Calculated properties

## LaRh3O6 (Cmcm)
Boltzmann equation in r²SCAN results
Wigner coherence term as a fraction of the total lattice thermal conductivity at 300 K (r2SCAN, Boltzmann transport): 1.29 %
r2SCAN anisotropy ratio (max/min) of the lattice thermal conductivity κ_L at 300 K: 4.1
κ_lat along the lowest-conductivity axis (T = 300 K, r²SCAN): 8.48 W/m·K
mode-averaged phonon linewidth normalized by frequency at 300 K with the r2SCAN meta-GGA: 0.6 %
direction-averaged lattice contribution to the thermal conductivity at 300 K from Boltzmann transport theory at the r2SCAN level: 23.86 W/m·K

## scheelite-type NaBiW2O8 (I-4)
Boltzmann equation in r²SCAN results
Wigner coherence term as a fraction of the total lattice thermal conductivity at 300 K (r2SCAN, Boltzmann transport): 34.00 %
r2SCAN anisotropy ratio (max/min) of the lattice thermal conductivity κ_L at 300 K: 1.2
κ_lat along the lowest-conductivity axis (T = 300 K, r²SCAN): 1.13 W/m·K
mode-averaged phonon linewidth normalized by frequency at 300 K with the r2SCAN meta-GGA: 5.4 %
direction-averaged lattice contribution to the thermal conductivity at 300 K from Boltzmann transport theory at the r2SCAN level: 1.28 W/m·K

## Ag2GaBO4 (I-4)
Boltzmann equation in r²SCAN results
Wigner coherence term as a fraction of the total lattice thermal conductivity at 300 K (r2SCAN, Boltzmann transport): 19.92 %
ratio of largest to smallest principal lattice thermal conductivity at 300 K from the phonon Boltzmann equation at the r²SCAN level: 1.31
lattice contribution to the thermal conductivity along the least conducting axis at 300 K, calculated by solving the BTE with the r²SCAN functional: 1.22 W/m·K
average phonon linewidth-to-frequency ratio at 300 K from the Boltzmann transport equation with r2SCAN: 5.02 %
direction-averaged lattice contribution to the thermal conductivity at 300 K from Boltzmann transport theory at the r2SCAN level: 1.47 W/m·K

## Cd3ZnSe4 (P-43m)
Boltzmann equation in r²SCAN+rVV10 results
Wigner coherence term as a fraction of the total lattice thermal conductivity at 300 K (r2SCAN, Boltzmann transport): 3.00 %
ratio of largest to smallest principal lattice thermal conductivity at 300 K from the phonon Boltzmann equation at the r²SCAN level: 1.00
lattice contribution to the thermal conductivity along the least conducting axis at 300 K, calculated by solving the BTE with the r²SCAN functional: 4.99 W/m·K
average phonon linewidth-to-frequency ratio at 300 K from the Boltzmann transport equation with r2SCAN: 2.50 %
direction-averaged lattice contribution to the thermal conductivity at 300 K from Boltzmann transport theory at the r2SCAN level: 4.99 W/m·K

## orthorhombic-I ZrO2
Boltzmann equation in r²SCAN results
Wigner coherence term as a fraction of the total lattice thermal conductivity at 300 K (r2SCAN, Boltzmann transport): 6.04 %
ratio of largest to smallest principal lattice thermal conductivity at 300 K from the phonon Boltzmann equation at the r²SCAN level: 1.25
lattice contribution to the thermal conductivity along the least conducting axis at 300 K, calculated by solving the BTE with the r²SCAN functional: 9.39 W/m·K
average phonon linewidth-to-frequency ratio at 300 K from the Boltzmann transport equation with r2SCAN: 1.66 %
direction-averaged lattice contribution to the thermal conductivity at 300 K from Boltzmann transport theory at the r2SCAN level: 10.87 W/m·K
r²SCAN κ_l,avg at T = 300 K and grain size d = 20 nm: 4.5 W/m·K
measured: ZrO2 (phase not stated): thermal conductivity 2 W/(m K) (typical value)

## Be3SiAs2Te2 (Pmma)
Boltzmann equation in r²SCAN+rVV10 results
Wigner coherence term as a fraction of the total lattice thermal conductivity at 300 K (r2SCAN, Boltzmann transport): 0.36 %
ratio of largest to smallest principal lattice thermal conductivity at 300 K from the phonon Boltzmann equation at the r²SCAN level: 2.86
lattice contribution to the thermal conductivity along the least conducting axis at 300 K, calculated by solving the BTE with the r²SCAN functional: 24.59 W/m·K
average phonon linewidth-to-frequency ratio at 300 K from the Boltzmann transport equation with r2SCAN: 0.23 %
average lattice thermal conductivity at 300 K (r2SCAN+rVV10): 52.9 W/m·K

## YF3 (P-3c1)
Boltzmann equation in r²SCAN results
Wigner coherence term as a fraction of the total lattice thermal conductivity at 300 K (r2SCAN, Boltzmann transport): 43.07 %
ratio of largest to smallest principal lattice thermal conductivity at 300 K from the phonon Boltzmann equation at the r²SCAN level: 1.00
lattice contribution to the thermal conductivity along the least conducting axis at 300 K, calculated by solving the BTE with the r²SCAN functional: 2.03 W/m·K
average phonon linewidth-to-frequency ratio at 300 K from the Boltzmann transport equation with r2SCAN: 6.54 %
lattice thermal conductivity (κ_xx + κ_yy + κ_zz)/3 at 300 K in r2SCAN: 2 W/m·K

## post-titanite CaGe2O5
Boltzmann equation in r²SCAN results
Wigner coherence term as a fraction of the total lattice thermal conductivity at 300 K (r2SCAN, Boltzmann transport): 5.80 %
ratio of largest to smallest principal lattice thermal conductivity at 300 K from the phonon Boltzmann equation at the r²SCAN level: 1.56
lattice contribution to the thermal conductivity along the least conducting axis at 300 K, calculated by solving the BTE with the r²SCAN functional: 7.68 W/m·K
average phonon linewidth-to-frequency ratio at 300 K from the Boltzmann transport equation with r2SCAN: 1.25 %
direction-averaged lattice contribution to the thermal conductivity at 300 K from Boltzmann transport theory at the r2SCAN level: 10.38 W/m·K

## CdMn5Al4As4Se6 (R3m)
Boltzmann equation in r²SCAN results
Wigner coherence term as a fraction of the total lattice thermal conductivity at 300 K (r2SCAN, Boltzmann transport): 2.20 %
mode-averaged phonon linewidth normalized by frequency at 300 K with the r2SCAN meta-GGA: 1.2 %

## wurtzite ZnO
Boltzmann equation in r²SCAN results
Wigner coherence term as a fraction of the total lattice thermal conductivity at 300 K (r2SCAN, Boltzmann transport): 0.19 %
ratio of largest to smallest principal lattice thermal conductivity at 300 K from the phonon Boltzmann equation at the r²SCAN level: 1.14
lattice contribution to the thermal conductivity along the least conducting axis at 300 K, calculated by solving the BTE with the r²SCAN functional: 46.57 W/m·K
average phonon linewidth-to-frequency ratio at 300 K from the Boltzmann transport equation with r2SCAN: 0.77 %
direction-averaged lattice contribution to the thermal conductivity at 300 K from Boltzmann transport theory at the r2SCAN level: 48.80 W/m·K
measured: thermal conductivity 54 W/(m K) (300 K, handbook value)

## Cs3KRe2N6 (C2/m)
Boltzmann equation in r²SCAN results
Wigner coherence term as a fraction of the total lattice thermal conductivity at 300 K (r2SCAN, Boltzmann transport): 14.35 %
ratio of largest to smallest principal lattice thermal conductivity at 300 K from the phonon Boltzmann equation at the r²SCAN level: 3.05
lattice contribution to the thermal conductivity along the least conducting axis at 300 K, calculated by solving the BTE with the r²SCAN functional: 0.64 W/m·K
average phonon linewidth-to-frequency ratio at 300 K from the Boltzmann transport equation with r2SCAN: 3.27 %
lattice thermal conductivity (κ_xx + κ_yy + κ_zz)/3 at 300 K in r2SCAN: 1.11 W/m·K

## Ca2MgN2 (P21/c)
Boltzmann equation in r²SCAN results
Wigner coherence term as a fraction of the total lattice thermal conductivity at 300 K (r2SCAN, Boltzmann transport): 8.56 %
ratio of largest to smallest principal lattice thermal conductivity at 300 K from the phonon Boltzmann equation at the r²SCAN level: 1.71
lattice contribution to the thermal conductivity along the least conducting axis at 300 K, calculated by solving the BTE with the r²SCAN functional: 5.02 W/m·K
average phonon linewidth-to-frequency ratio at 300 K from the Boltzmann transport equation with r2SCAN: 2.53 %
lattice thermal conductivity (κ_xx + κ_yy + κ_zz)/3 at 300 K in r2SCAN: 6.9 W/m·K

## Lu2Mo4O15 (P21/c)
Boltzmann equation in r²SCAN results
Wigner coherence term as a fraction of the total lattice thermal conductivity at 300 K (r2SCAN, Boltzmann transport): 37.22 %
ratio of largest to smallest principal lattice thermal conductivity at 300 K from the phonon Boltzmann equation at the r²SCAN level: 1.37
lattice contribution to the thermal conductivity along the least conducting axis at 300 K, calculated by solving the BTE with the r²SCAN functional: 1.00 W/m·K
average phonon linewidth-to-frequency ratio at 300 K from the Boltzmann transport equation with r2SCAN: 4.34 %
direction-averaged lattice contribution to the thermal conductivity at 300 K from Boltzmann transport theory at the r2SCAN level: 1.23 W/m·K

## AgIn5Te8 (P-42m)
Boltzmann equation in r²SCAN+rVV10 results
Wigner coherence term as a fraction of the total lattice thermal conductivity at 300 K (r2SCAN, Boltzmann transport): 4.59 %
ratio of largest to smallest principal lattice thermal conductivity at 300 K from the phonon Boltzmann equation at the r²SCAN level: 2.06
lattice contribution to the thermal conductivity along the least conducting axis at 300 K, calculated by solving the BTE with the r²SCAN functional: 1.06 W/m·K
average phonon linewidth-to-frequency ratio at 300 K from the Boltzmann transport equation with r2SCAN: 1.69 %
direction-averaged lattice contribution to the thermal conductivity at 300 K from Boltzmann transport theory at the r2SCAN level: 1.81 W/m·K
measured: thermal conductivity 1.08 W/(m K) (polycrystal, 295 K, laser flash)

## TaCu3Po4 (Fmm2)
Boltzmann equation in r²SCAN results
Wigner coherence term as a fraction of the total lattice thermal conductivity at 300 K (r2SCAN, Boltzmann transport): 4.96 %
ratio of largest to smallest principal lattice thermal conductivity at 300 K from the phonon Boltzmann equation at the r²SCAN level: 1.95
lattice contribution to the thermal conductivity along the least conducting axis at 300 K, calculated by solving the BTE with the r²SCAN functional: 0.80 W/m·K
average phonon linewidth-to-frequency ratio at 300 K from the Boltzmann transport equation with r2SCAN: 4.15 %
direction-averaged lattice contribution to the thermal conductivity at 300 K from Boltzmann transport theory at the r2SCAN level: 1.24 W/m·K

## MgBe2O3 (Pnma)
Boltzmann equation in r²SCAN results
Wigner coherence term as a fraction of the total lattice thermal conductivity at 300 K (r2SCAN, Boltzmann transport): 1.44 %
ratio of largest to smallest principal lattice thermal conductivity at 300 K from the phonon Boltzmann equation at the r²SCAN level: 1.12
lattice contribution to the thermal conductivity along the least conducting axis at 300 K, calculated by solving the BTE with the r²SCAN functional: 31.53 W/m·K
average phonon linewidth-to-frequency ratio at 300 K from the Boltzmann transport equation with r2SCAN: 0.64 %
lattice thermal conductivity (κ_xx + κ_yy + κ_zz)/3 at 300 K in r2SCAN: 33.8 W/m·K

## AlN (Fm-3m)
Boltzmann equation in r²SCAN+rVV10 results
Wigner coherence term as a fraction of the total lattice thermal conductivity at 300 K (r2SCAN, Boltzmann transport): 0.76 %
ratio of largest to smallest principal lattice thermal conductivity at 300 K from the phonon Boltzmann equation at the r²SCAN level: 1.00
lattice contribution to the thermal conductivity along the least conducting axis at 300 K, calculated by solving the BTE with the r²SCAN functional: 79.52 W/m·K
average phonon linewidth-to-frequency ratio at 300 K from the Boltzmann transport equation with r2SCAN: 0.76 %
direction-averaged lattice contribution to the thermal conductivity at 300 K from Boltzmann transport theory at the r2SCAN level: 79.52 W/m·K
direction-averaged lattice thermal conductivity κ_L for 20 nm grains at 300 K from dispersion-corrected r2SCAN: 23.3 W/m·K
measured: AlN (P63mc): thermal conductivity 250 W/(m K) (ceramic)

## SrCaCoN2 (C2/m)
Boltzmann equation in r²SCAN results
Wigner coherence term as a fraction of the total lattice thermal conductivity at 300 K (r2SCAN, Boltzmann transport): 2.81 %
mode-averaged phonon linewidth normalized by frequency at 300 K with the r2SCAN meta-GGA: 2.1 %

## Li2LuYFe2H12 (P-4m2)
Boltzmann equation in r²SCAN results
Wigner coherence term as a fraction of the total lattice thermal conductivity at 300 K (r2SCAN, Boltzmann transport): 5.00 %
ratio of largest to smallest principal lattice thermal conductivity at 300 K from the phonon Boltzmann equation at the r²SCAN level: 1.22
lattice contribution to the thermal conductivity along the least conducting axis at 300 K, calculated by solving the BTE with the r²SCAN functional: 4.31 W/m·K
mode-averaged phonon linewidth normalized by frequency at 300 K with the r2SCAN meta-GGA: 4.7 %
lattice thermal conductivity (κ_xx + κ_yy + κ_zz)/3 at 300 K in r2SCAN: 4.95 W/m·K

## Li2ScMgSnSb (P3m1)
Boltzmann equation in r²SCAN results
Wigner coherence term as a fraction of the total lattice thermal conductivity at 300 K (r2SCAN, Boltzmann transport): 7.59 %
average phonon linewidth-to-frequency ratio at 300 K from the Boltzmann transport equation with r2SCAN: 5.60 %

## Ho6IrO12 (R-3)
Boltzmann equation in r²SCAN results
Wigner coherence term as a fraction of the total lattice thermal conductivity at 300 K (r2SCAN, Boltzmann transport): 8.21 %
mode-averaged phonon linewidth normalized by frequency at 300 K with the r2SCAN meta-GGA: 2.0 %

## Ca6Sn2NF (Fm-3m)
Boltzmann equation in r²SCAN results
Wigner coherence term as a fraction of the total lattice thermal conductivity at 300 K (r2SCAN, Boltzmann transport): 8.42 %
ratio of largest to smallest principal lattice thermal conductivity at 300 K from the phonon Boltzmann equation at the r²SCAN level: 1.00
lattice contribution to the thermal conductivity along the least conducting axis at 300 K, calculated by solving the BTE with the r²SCAN functional: 3.48 W/m·K
average phonon linewidth-to-frequency ratio at 300 K from the Boltzmann transport equation with r2SCAN: 2.41 %
direction-averaged lattice contribution to the thermal conductivity at 300 K from Boltzmann transport theory at the r2SCAN level: 3.48 W/m·K

## NdZnPO (R-3m)
Boltzmann equation in r²SCAN results
Wigner coherence term as a fraction of the total lattice thermal conductivity at 300 K (r2SCAN, Boltzmann transport): 1.45 %
ratio of largest to smallest principal lattice thermal conductivity at 300 K from the phonon Boltzmann equation at the r²SCAN level: 1.80
lattice contribution to the thermal conductivity along the least conducting axis at 300 K, calculated by solving the BTE with the r²SCAN functional: 6.23 W/m·K
average phonon linewidth-to-frequency ratio at 300 K from the Boltzmann transport equation with r2SCAN: 1.83 %
direction-averaged lattice contribution to the thermal conductivity at 300 K from Boltzmann transport theory at the r2SCAN level: 9.55 W/m·K
r²SCAN κ_l,avg at T = 300 K and grain size d = 20 nm: 2.8 W/m·K

## V5Se2S6 (C2/m)
Boltzmann equation in r²SCAN results
Wigner coherence term as a fraction of the total lattice thermal conductivity at 300 K (r2SCAN, Boltzmann transport): 2.00 %
average phonon linewidth-to-frequency ratio at 300 K from the Boltzmann transport equation with r2SCAN: 0.90 %

## Cd4Se3S (P63mc)
Boltzmann equation in r²SCAN results
Wigner coherence term as a fraction of the total lattice thermal conductivity at 300 K (r2SCAN, Boltzmann transport): 2.81 %
ratio of largest to smallest principal lattice thermal conductivity at 300 K from the phonon Boltzmann equation at the r²SCAN level: 1.10
lattice contribution to the thermal conductivity along the least conducting axis at 300 K, calculated by solving the BTE with the r²SCAN functional: 6.71 W/m·K
mode-averaged phonon linewidth normalized by frequency at 300 K with the r2SCAN meta-GGA: 2.7 %
direction-averaged lattice contribution to the thermal conductivity at 300 K from Boltzmann transport theory at the r2SCAN level: 6.95 W/m·K

## SnGeTe2 (R3m)
Boltzmann equation in r²SCAN+rVV10 results
Wigner coherence term as a fraction of the total lattice thermal conductivity at 300 K (r2SCAN, Boltzmann transport): 1.19 %
ratio of largest to smallest principal lattice thermal conductivity at 300 K from the phonon Boltzmann equation at the r²SCAN level: 5.06
lattice contribution to the thermal conductivity along the least conducting axis at 300 K, calculated by solving the BTE with the r²SCAN functional: 0.99 W/m·K
average phonon linewidth-to-frequency ratio at 300 K from the Boltzmann transport equation with r2SCAN: 1.51 %
direction-averaged lattice contribution to the thermal conductivity at 300 K from Boltzmann transport theory at the r2SCAN level: 3.66 W/m·K